GFN1-xTB (tight binding) run on ordered Sn0.25Si0.75C (P3m1) finished: cell volume per atom = 12 Å³/atom
MACE-MPA-0 (machine-learned potential) run on NiMn (P-6m2) (remark: not the ground state) finished: cell volume per atom = 11 Å³/atom; vs measured: NiMn (P4/mmm): volume = 11.89 Å³/atom (diffraction)
rSCAN run on B2 rubidium bromide finished: cell volume per atom = 35 Å³/atom; vs measured: RbBr (Fm-3m): volume = 40.65 Å³/atom (diffraction)
PBEsol run on barium monoferrite (P6_322) finished: cell volume per atom = 15 Å³/atom; vs measured: BaFe2O4 (Cmc21): volume = 15.47 Å³/atom (diffraction)
MACE-MPA-0+D3(BJ) (machine-learned potential) run on Ba2ZrPbO6 (P4/mmm) finished: cell volume per atom = 16 Å³/atom
PBEsol run on Zr2Ti2CN3 (R-3m), -0.75% biaxial strain in the (0001) plane finished: cell volume per atom = 11 Å³/atom
MACE-MPA-0 (machine-learned potential) run on CrMo2TaN4 (P-6m2) finished: cell volume per atom = 10 Å³/atom
PBE run on A15 trichromium silicide finished: cell volume per atom = 11 Å³/atom; vs measured: volume = 11.81 Å³/atom (diffraction)